Simulation summary

When an ultrathin sheet of MoS₂Se₂Ta is calculated with DFT-PBEsol, the D(E) averaged from about 0.2 eV below to about 0.2 eV above EF is 0.550 states/eV per atom.
We ran rVV10 on CdPtSb₃ (I4mm, tetragonal) and found that its D(E) averaged from about 0.2 eV below to about 0.2 eV above EF is 0.507 states/eV per atom.
When HfRh3 (Pm-3m) (at 8 GPa) is calculated with DFT-r2SCAN, the D(E) averaged from about 0.2 eV below to about 0.2 eV above EF is 0.752 states/eV per atom, the mean magnitude of the group velocity on the Fermi surface is 4.889 10⁵ m/s and the Tm is 2557 K. When HfRh3 (Pm-3m) at ambient pressure is measured, the melting point is 2278 K (quoted from Okamoto's review of the experimental Hf-Rh phase diagram).
When MgNi2Sn (Fm-3m) is calculated with DFT-PBEsol, the D(E) averaged from about 0.2 eV below to about 0.2 eV above EF is 0.518 states/eV per atom and the mean magnitude of the group velocity on the Fermi surface is 6.355 10⁵ m/s.
When FeN₂Pb₂ (I4/mmm, tetragonal) is calculated with DFT-PBEsol (remark: not the ground state), the D(E) averaged from about 0.2 eV below to about 0.2 eV above EF is 0.642 states/eV per atom, the spin polarisation in the vicinity of the Fermi level is -24.58 % and the max. atomic spin moment ms is 2.782 Bohr magnetons.
We ran DFT (LDA) on Ti2SiGe (Pmmm) (+1.5% shear strain between [010] and [001]) and found that its D(E) averaged from about 0.2 eV below to about 0.2 eV above EF is 0.558 states/eV per atom, its E(ε) − E(0) is -0.355 meV/atom and its shear stress σs is -0.451 GPa.
We ran DFT (LDA) on a sheet of Mo3SnTe8 (+2.4% biaxial strain in its plane) and found that its D(E) averaged from about 0.2 eV below to about 0.2 eV above EF is 0.489 states/eV per atom.
We ran DFT-PBE on PtCuIr (F-43m) and found that its D(E) averaged from about 0.2 eV below to about 0.2 eV above EF is 1.941 states/eV per atom and its mean magnitude of the group velocity on the Fermi surface is 2.285 10⁵ m/s.